Calculated properties

Crystal & Space group & System & experiment & Functional & Remark & Calculated band gap [eV] \\
\hline
Ca3Cu12NiO16 & Fmm2 & - & - & HSE06 & - & 2.2 \\
LiOH·H$_{2}$O & #46 & - & - & HSE06 & - & 6.8 \\
Sn$_{2}$PBr & #166 & - & - & HSE06 & - & 0.0 \\
Ta$_{4}$CN$_{3}$ & #187 & - & - & r²SCAN & - & 0.0 \\
Mg$_{3}$AsN & #73 & - & - & HSE06 & - & 0.0 \\
chalcopyrite GaAlAs2 & I-42d & - & - & HSE06 & - & 2.1 \\
Nd4TeSe5 & I-4 & - & - & HSE06 & 4f levels left out & 1.7 \\
wurtzite-derived Zn$_{3}$MoN$_{4}$ & - & - & - & QSGW & - & 3.8 \\
Sr$_{2}$WO$_{5}$ & #62 & start: r²SCAN & Sr2WO5 (Pna21): band gap 4.0 eV (powder, UV-vis diffuse reflectance) & GW (G0W0@r2SCAN) & - & 5.0 \\
La$_{2}$UO$_{6}$ & #70 & - & - & HSE06 & - & 3.3 \\
RbSm$_{3}$Hf$_{4}$Sb$_{2}$Te$_{2}$O$_{24}$ & #147 & - & - & r²SCAN & 4f levels left out & 3.9 \\
NaSr$_{4}$GaAs$_{2}$Te$_{3}$ & #14 & - & - & HSE06 & - & 1.9 \\